First-principles data

Q: What does DFT (PBE) give for La₂MoSbSe₂ [P4̄m2]?
A: The a is 4.064 angstrom, the unit-cell parameter c is 9.664 angstrom, the theoretical density is 6.797 g/cm³, the average nearest-neighbor distance is 2.955 angstrom, the shortest Sb nearest-neighbour distance is 2.874 angstrom and the distance from Sb to its farthest first-shell neighbor is 2.874 angstrom.

Task: estimate the PET-OMat-S (machine-learned potential) result for PdNi₃Ge₄ [Pm] (uniaxially strained by -0.8% along [100]).
Answer: V/N 14 A^3/atom

Q: What does DFT (PBE) give for RhAgCd₂ [Fm3̄m]?
A: The V/N is 18 A^3/atom.

Task: estimate the DFT-LDA result for Hf₄ZrSe₁₀ [P3̄m1] (remark: doubtful: it includes the strain energy of another functional's geometry).
Answer: E_form -1.3 eV per atom

Task: estimate the DFT (PBE) result for LiAgF₂ [R3̄m].
Answer: E_form -2.0 eV per atom

Task: estimate the r2SCAN+rVV10 result for Ge₂OF₂ [C2/m].
Answer: E_form -1.9 eV per atom

Q: What does Stillinger-Weber (force field) give for a two-dimensional crystal of MoSSe (remark: without LO-TO splitting)?
A: The highest Γ-point phonon frequency is 480 cm⁻¹.

Task: estimate the DFT (r2SCAN) result for GaB₂As₃ [P3m1].
Answer: elastic stiffness coefficient c33 271.6 GPa, elastic stiffness coefficient c44 74.91 GPa, ν (Hill average) 0.184, calculated Vickers hardness (empirical relation) 12.79 GPa, v_L (polycrystal) 6.436 km s⁻¹ and transverse elastic wave velocity in the polycrystal 4.005 km s⁻¹

Q: What does LAK give for Sr₂HfRuO₆ [I4/m] (+2% (100) biaxial strain)?
A: The magnetic moment per atom is 0.2 μB per atom.

Task: estimate the DFT (r2SCAN) result for K₂PbCuBr₆ [Fm3̄m] (remark: doubtful).
Answer: electronic DOS in a window of about ±0.2 eV centered on the Fermi energy 0.197 states/eV per atom

Q: What does DFT (PBE) give for Fe₆GaBi [P6̄m2] (AFM stacking of FM (0001) layers)?
A: The electronic DOS in a window of about ±0.2 eV centered on the Fermi energy is 1.012 states/eV per atom, the degree of spin polarisation around E_F is 0.06 %, the largest atomic spin magnetic moment is 2.202 Bohr magnetons and the energy relative to the ferromagnetically initialized state is 169.3 meV per Fe atom.

Q: What does HSE06@PBE give for Cs₂HgCl₄ (cesium tetrachloromercurate) [P2₁]?
A: The calculated lowest direct bandgap is 4.356 eV.

Q: What does AM05 give for SrZn₂Sb₂ [P3̄m1]?
A: The V/N is 27 A^3/atom.
In the lab, it shows a volume of 27.06 Å³/atom (diffraction).

Q: What does DFT (PBEsol) give for RbScTiO₄ [I4mm] (remark: without LO-TO splitting)?
A: The highest Γ-point phonon frequency is 882 cm⁻¹.

Task: estimate the PBE+U result for Y₂Mn₂O₇ [Fd3̄m] (+1.5% (001) biaxial strain).
Answer: magnetic moment per atom 0.5 μB per atom
Experimentally, unstrained Y2Mn2O7 (Fd-3m) has a saturation moment per atom of 0.4818 μB (powder, 5 K, magnetization versus field).

Q: What does MS2 give for MgYAuPb [F-43m] (+2% biaxial strain in the (001) plane)?
A: The V/N is 23 A^3/atom.

Q: What does DFT (PBE) give for TlO₄Cl [F4̄3m] (+3% (001) biaxial strain) (remark: doubtful)?
A: The direction-averaged hole mass m_h (harmonic mean) is 3.541 m0.

Q: What does DFT (PBE) give for HfTi₃O₈ [P4̄m2]?
A: The calculated lowest direct bandgap is 2.253 eV.

Q: What does hybrid DFT (HSE06) give for MgCr₄S₈ [R3m]?
A: The calculated electronic band gap is 0.0 eV.

Task: estimate the DFT (r2SCAN) result for SrInVO₄ [I4mm] (pressurized to 5 GPa).
Answer: a 3.762 angstrom, unit-cell parameter c 12.49 angstrom, theoretical density 5.965 g/cm³ and average nearest-neighbor distance 2.049 angstrom

Task: estimate the SCAN result for TaWCrAsP₂ [Cm].
Answer: electronic DOS in a window of about ±0.4 eV centered on the Fermi energy 0.499 states/eV per atom

Task: estimate the MACE-MPA-0 (machine-learned potential) result for TlGaP2 [R3m].
Answer: E_form -0.1 eV per atom

Task: estimate the DFT (PBEsol) result for GeSiO4 [I-4] (-3% biaxial strain in the (001) plane, other dimensions held).
Answer: calculated lowest direct bandgap 4.830 eV

Q: What does PET-OMat-S (machine-learned potential) give for Mn₃Fe₃GaBi [P6̄m2]?
A: The Voigt–Reuss–Hill shear modulus is 40.99 GPa, the E_VRH is 101.3 GPa, the elastic stiffness coefficient c11 is 116.9 GPa, the elastic stiffness coefficient c12 is 58.73 GPa, the elastic stiffness coefficient c13 is 19.48 GPa and the elastic stiffness coefficient c33 is 146.1 GPa.